Simulation summary

Li-Pd-Al compound LiPdAl2 (Fm-3m, #225) by LDA -> cell volume per atom 13.5 Å³/atom [observed: volume = 13.81 Å³/atom (diffraction)]
La-Zn compound LaZn (Pm-3m, #221) by PBEsol -> cell volume per atom 25.1 Å³/atom [observed: volume = 26.37 Å³/atom (diffraction)]
vanadium ruthenium silicide VRuSi (F-43m, #216) by LDA -> cell volume per atom 14.8 Å³/atom
C3Si2Ti (P3m1, #156), -0.75% biaxial strain parallel to (0001) by PBEsol -> cell volume per atom 11.1 Å³/atom
Ag-Cu-Al compound Ag2CuAl (I-4m2, #119) by EAM (force field) -> cell volume per atom 15.8 Å³/atom
CaCd2P2 (P-3m1), +1.2% biaxial strain in the (0001) plane by PBEsol -> cell volume per atom 22.0 Å³/atom [observed: unstrained CaCd2P2 (P-3m1): volume = 22.28 Å³/atom (diffraction)]
hexagonal close-packed Mg by r2SCAN -> cell volume per atom 22.6 Å³/atom [observed: volume = 23.79 Å³/atom (diffraction)]
Cd4Te3S (P-43m) by SCAN -> cell volume per atom 32.3 Å³/atom
matlockite-type BaBrF (P4/nmm, #129) by PBEsol -> cell volume per atom 24.7 Å³/atom [observed: volume = 25.20 Å³/atom (diffraction)]
gallium arsenide GaAs by GFN1-xTB (tight binding) -> cell volume per atom 24.1 Å³/atom [observed: volume = 22.59 Å³/atom (diffraction)]
RbKF2 (P4/mmm) by rSCAN -> cell volume per atom 20.4 Å³/atom
Rb (Im-3m, #229) by AM05 -> cell volume per atom 91.2 Å³/atom [observed: volume = 88.37 Å³/atom (77 K, diffraction)]
indium aluminum phosphide In2AlP3 (I-4m2, #119) by rSCAN -> cell volume per atom 23.8 Å³/atom
Mo-Ir compound MoIr (P-3m1, #164) by SevenNet-0 (machine-learned potential) -> cell volume per atom 15.3 Å³/atom [observed: MoIr (Pmma): volume = 14.64 Å³/atom (diffraction)]
half-Heusler NiSbY by PBEsol -> cell volume per atom 20.6 Å³/atom [observed: volume = 20.96 Å³/atom (diffraction)]
TiHfCAs (P3m1) by PBEsol -> cell volume per atom 14.4 Å³/atom
indium phosphide InP, +0.75% strain applied along the [001] axis by PBEsol -> cell volume per atom 25.5 Å³/atom [observed: unstrained InP (F-43m): volume = 25.41 Å³/atom (diffraction)]
Ni3Sn-type AlLa3 by r2SCAN -> cell volume per atom 30.9 Å³/atom
Mo2AsB (P-6m2) by PBEsol -> cell volume per atom 13.2 Å³/atom
HfTiN2 (R3m) by rVV10 -> cell volume per atom 13.7 Å³/atom
magnesium oxide MgO by SCAN -> cell volume per atom 9.3 Å³/atom [observed: volume = 9.34 Å³/atom (diffraction)]
zincblende SZn by PBEsol -> cell volume per atom 19.2 Å³/atom [observed: volume = 19.78 Å³/atom (diffraction)]
B2 RuZr (Pm-3m, #221) by r2SCAN -> cell volume per atom 17.4 Å³/atom [observed: volume = 17.16 Å³/atom (diffraction)]
hafnium tantalum carbide HfTaC2 (P4/nmm, #129) by PET-OMAD-S (machine-learned potential) -> cell volume per atom 11.5 Å³/atom